Calculations on Ba2TcO4 (I4/mmm, No. 139) with LAK (remark: doubtful: it includes the strain energy of another functional's geometry) yield a formation energy from the elements of -2.53 eV per atom.
With r2SCAN+rVV10, we obtain for SnMoSe4 (Cm, No. 8) a formation energy from the elements of -0.30 eV per atom.
Calculations on Sc2AgCu2 (I4/mmm, No. 139) with r2SCAN yield a cell volume per atom of 16.9 Å³ per atom.
Calculations on Ag3AsS4 (Pmn2_1, No. 31) with HSE06 yield a unit-cell edge length a of 7.907 Å, a b lattice parameter of 6.991 Å, a c lattice constant of 6.654 Å, a crystal density of 4.756 g/cm^3, an average nearest-neighbor distance of 2.318 Å and a shortest As–neighbor distance in the first coordination shell of 2.174 Å. Experimentally, Ag3AsS4 (Pmn21) has a = 7.801, b = 6.973, c = 6.567 Å (diffraction, on the paper's own axes).
With r2SCAN, we obtain for Mn5ZnGa4 (P4/mmm, No. 123) (ε_biax = +2.4% in the (001) plane, all other strains zero) a density of states within about 0.2 eV of the Fermi energy of 0.595 states/eV per atom, a DOS spin polarization near EF of -25.98 % and a largest local spin magnetic moment μ_spin of 3.195 μ_B.
With HSE06, we obtain for hexagonal SrNiO3 (P63/mmc) (+1.5% uniaxial strain along [1-100]) a theoretical smallest valence-to-conduction band gap at the same k-point of 3.302 eV, a hole effective mass mh* harmonically averaged over directions of 2.380 m₀, an energy relative to the unstrained structure of 1.316 meV per atom and an axial stress under uniaxial loading (tensile positive) of 2.337 GPa.
Calculations on HfZrMo4O16 (Pm) (+0.8% biaxial strain in the (001) plane) with HSE06 yield a theoretical smallest valence-to-conduction band gap at the same k-point of 4.843 eV.
Calculations on Co2B3 (P6_3/mmc, No. 194) with HSE06 yield a theoretical energy band gap of 0.00 eV.
Calculations on CdMg2S2Se (R3m) with r2SCAN-L yield a hole effective mass mh* harmonically averaged over directions of 0.511 m₀.
Calculations on SbSc3S4Te2 (Cm) with PBEsol yield a formation energy from the elements of -1.11 eV per atom.
Calculations on NbO (Pm-3m, No. 221) with LDA yield a density of states within about 0.2 eV of the Fermi energy of 0.371 states/eV per atom.
With r2SCAN, we obtain for LaB4C4 (P-6m2, No. 187) (+1.2% (0001) biaxial strain) a cell volume per atom of 13.3 Å³ per atom.
With PET-OMat-S (machine-learned potential), we obtain for V5Co7 (C2/m, No. 12) a cell volume per atom of 11.5 Å³ per atom.
With r2SCAN+rVV10, we obtain for TiV3In2Ge2 (P3m1, No. 156) a formation energy from the elements of 0.06 eV per atom.
With PBEsol, we obtain for Nb4W2RuCu (R-3m) an elastic modulus C33 of 364.5 GPa, an elastic modulus C44 of 77.99 GPa, an isotropic Poisson ratio (VRH) of 0.339, a polycrystalline longitudinal elastic wave velocity vl of 5.377 km s⁻¹, a polycrystalline transverse sound velocity of 2.653 km s⁻¹ and an elastic Debye temperature θD of 352.8 K.
Calculations on Fe6InGe (P4/mmm, No. 123) with MACE-MPA-0 (machine-learned potential) yield a VRH shear modulus G of 54.43 GPa, a Young's modulus (Voigt–Reuss–Hill average) of 146.4 GPa, an elastic modulus C11 of 199.9 GPa, an elastic modulus C12 of 127.4 GPa, an elastic modulus C13 of 146.7 GPa and an elastic modulus C33 of 170.7 GPa.